Within PBEsol, GaAl4As4P (I-4m2, #119) (remark: without LO-TO splitting) is found to have a highest phonon wavenumber at q = 0 (without LO–TO splitting) of 426 cm-1.
Sc2Cu2S2TeSe (Cm) was studied in SevenNet-l3i5+D3(BJ) (machine-learned potential), where its bulk modulus B0 equals 62 GPa.
HfCu2Zn (P4/mmm) was studied in PET-MAD-S 1.6 (machine-learned potential), where its formation energy equals -0.03 eV/atom.
Within HSE06+D3(BJ), Au2P2Se3S (P1, #1) is found to have an E_mix (ref. AuPS2 and AuPSe2, both Cm) of 11.37 meV atom⁻¹.
Within MN12-L, TiIr5 (Cmmm) is found to have a mean density of states in a window of roughly ±0.2 eV centred on EF of 0.743 states/eV per atom.
Within PBEsol, MgTiCu4 (Cmmm) is found to have a minimum optical phonon frequency ω_min at the Γ point (imaginary modes negative) of 14.81 cm-1.
Within rVV10, Cl (P21/c) (remark: doubtful) is found to have a unit-cell edge length a of 3.889 angstrom.
Within LDA (VWN), β-Si3N4 (P6_3/m, #176) is found to have a calculated Eg (direct) of 4.369 eV. Measurements on Si3N4 (c (cubic), Fd-3m) find a band gap of 4.8 eV.
Within PBEsol, RuCuIr2 (Fm-3m, #225) is found to have a calculated bandgap of 0.00 eV.
BaPt2Zn4 (I4/mmm, #139) was studied in MACE-MPA-0 (machine-learned potential), where its arithmetic mean of the Voigt and Reuss shear moduli equals 27.90 GPa, its Hill-averaged Young's modulus equals 75.87 GPa, its single-crystal elastic constant C11 equals 132.5 GPa, its single-crystal elastic constant C12 equals 87.09 GPa, its single-crystal elastic constant C13 equals 41.14 GPa and its single-crystal elastic constant C33 equals 208.8 GPa.
Zr3VIn2C2 (P3m1, #156) was studied in PBEsol, where its single-crystal elastic constant C33 equals 240.6 GPa, its single-crystal elastic constant C44 equals 86.04 GPa, its Poisson's ratio (Hill) equals 0.223, its longitudinal sound velocity vl (polycrystalline) equals 5.929 km s⁻¹, its polycrystalline shear wave velocity equals 3.539 km s⁻¹ and its θD from elastic constants equals 456.4 K.
Within r2SCAN, L11 PtCu (R-3m) (at 6 GPa) is found to have a unit-cell edge length a of 2.694 angstrom, a unit-cell parameter c of 12.66 angstrom, a mass per unit volume of 16.19 g cm⁻³, a mean nearest-neighbour (NN) spacing of 2.622 angstrom, a distance from platinum to the closest atom in its first coordination shell of 2.622 angstrom and a maximum first-shell Pt–neighbour separation r_max of 2.694 angstrom. When PtCu (L1_1 (rhombohedral, ordered), R-3m) at ambient pressure is measured, a = 2.7, c = 12.9 Å. When PtCu (hongshiite, R-3m) at ambient pressure is measured, the density is 15.75 g/cm³.
Within HSE06+D3, VS2IBr (P-1, #2) is found to have a calculated Eg (direct) of 2.092 eV.
SrTa2O6 (P4/mmm, #123) was studied in PBEsol, where its single-crystal elastic constant C33 equals 440.5 GPa, its single-crystal elastic constant C44 equals 56.25 GPa, its Poisson's ratio (Hill) equals 0.300, its longitudinal sound velocity vl (polycrystalline) equals 6.825 km s⁻¹, its polycrystalline shear wave velocity equals 3.645 km s⁻¹ and its θD from elastic constants equals 506.8 K.
As4Se5 (P2_1/m, #11) was studied in MACE-MPA-0+D3(BJ) (machine-learned potential), where its formation energy equals -0.08 eV/atom.
Ba2SrTeS2 (Cm) was studied in PET-OMat-S (machine-learned potential), where its bulk modulus B0 equals 36 GPa.
Within PET-OMAD-S (machine-learned potential), Li2PtO3 (C2/m, #12) ([100] axis strained uniaxially by +2.25%) is found to have an elastic strain energy of 2.034 meV atom⁻¹ and a uniaxial stress (+ tensile, − compressive) of 3.216 GPa.
Within SevenNet-l3i5 (machine-learned potential), Hf2Mn3Fe (R-3m, #166) (+2% axial strain along [0001] at fixed cross-section) (remark: without LO-TO splitting) is found to have a highest phonon wavenumber at q = 0 (without LO–TO splitting) of 264 cm-1.
sinoite (Si2N2O) ([001] axis strained uniaxially by -0.5%) was studied in PBEsol, where its minimum optical phonon frequency ω_min at the Γ point (imaginary modes negative) equals 179.9 cm-1, its direction-averaged lattice contribution to the thermal conductivity at 300 K equals 76.56 W/(m·K) and its isotopically pure lattice thermal conductivity κ_pure at 300 K, averaged over x, y and z equals 77.72 W/(m·K).
Within PBEsol, Cd3Al3Bi3SeS2 (Cm, #8) is found to have a V/N of 28.7 Å^3/atom.
Within LDA, TiWAl (P6_3/mmc, #194) is found to have a formation energy of -0.22 eV/atom.
CaZnRuSi2 (I-4m2) was studied in r2SCAN-L, where its formation energy equals -0.44 eV/atom.
Within LDA, FeRh3Al2 (P4/mmm) (+1.5% uniaxial strain along [100]) is found to have a magnetic moment of 0.67 μ_B/atom.
HfTiGaC (P-3m1, #164) was studied in PBEsol, where its room-temperature resistivity equals 16.8 μΩ·cm.
Li2TiF6 (P-31m, #162) was studied in r2SCAN, where its minimum optical phonon frequency ω_min at the Γ point (imaginary modes negative) equals 182.0 cm-1.
In2Al2GaN4As (Imm2) was studied in r2SCAN, where its mass per unit volume equals 5.630 g cm⁻³, its mean nearest-neighbour (NN) spacing equals 2.015 angstrom, its unit-cell edge length a equals 3.430 angstrom, its unit cell dimension b equals 17.32 angstrom, its unit-cell parameter c equals 4.808 angstrom and its N-site bond length averaged over the 4 nearest neighbours equals 2.052 angstrom.
PtCu2Al (Pmm2, #25) was studied in r2SCAN, where its formation energy equals -0.46 eV/atom.
Hg3ZnSTe3 (Amm2, #38) was studied in r2SCAN, where its V/N equals 31.2 Å^3/atom.
LiCu3TiSe4 (P-43m) was studied in rev-vdW-DF2 (remark: without LO-TO splitting), where its highest phonon wavenumber at q = 0 (without LO–TO splitting) equals 331 cm-1.
Within HSE06, AgCuZnSiTe2Se2 (P1) is found to have a calculated bandgap of 1.64 eV.
Within PBEsol, CaIr2C2 (Fddd) is found to have a formation energy of 0.12 eV/atom.
BaAu2In2 (I4/mmm, #139) was studied in HSE12s, where its V/N equals 26.6 Å^3/atom. Measurements on BaAu2In2 (Pnma) find a volume of 25.51 Å³/atom (293 K, diffraction).